First-principles data

Crystal & Symmetry & Method & Average volume per atom [Å3/atom] & observed \\
\hline
Cs₃TeF & No. 221 & r2SCAN+D4 & 39.5 & - \\
fcc Al & - & RPBE & 16.7 & volume = 16.60 Å³/atom (diffraction) \\
Zr₂TiS₃Se₃ & No. 146 & PET-OMAD-S+D3(BJ) (machine-learned potential) & 20.4 & - \\
MoOS & No. 216 & SevenNet-0 (machine-learned potential) & 13.3 & - \\
AgP₂BiSe₆ & No. 148 & r2SCAN+rVV10 & 25.7 & volume = 25.30 Å³/atom (293 K, diffraction) \\
ZrTiSi₄ & No. 22 & PBE & 15.5 & - \\
TlInZr₂O₆ & No. 38 & PBEsol & 19.9 & - \\
PtTe₂ & No. 12 & PBE+D3(BJ) & 24.1 & PtTe2 (P-3m1): volume = 24.43 Å³/atom (diffraction) \\
GeNiSi & F-43m & PBEsol & 14.1 & - \\
SiGe₇ & No. 215 & PBE & 23.5 & - \\
ZrTi₃O₈ & No. 21 & rigid-ion Morse (force field) & 12.1 & - \\
SiC3 & P-4m2 & PET-OMAD-S (machine-learned potential) & 7.9 & - \\